* ordered Sn0.125Si0.375Ge0.5 (R3m), -1.2% (10-10) biaxial strain: PBEsol calculated bandgap energy 0.00 eV
* 2H-Si0.5Ge0.5, uniaxial strain ε = +2.4% along [11-20]: Tersoff (force field) (remark: without LO-TO splitting) highest optical phonon frequency at Γ 443 cm-1 [lab value: Si0.5Ge0.5 (diamond-type random alloy, Fd-3m): highest zone-centre phonon = 490 cm⁻¹ (film, 300 K, Raman scattering)]
* GaScYN3 (Pmmm): PBE harmonic mean of the directional hole effective masses 0.418 m0
* NiPt2CoSi4 (Pm), -1% (010) biaxial strain: r2SCAN energy relative to the unstrained structure 1.831 meV/atom, average in-plane stress (σxx + σyy)/2 (tensile > 0) -2.332 GPa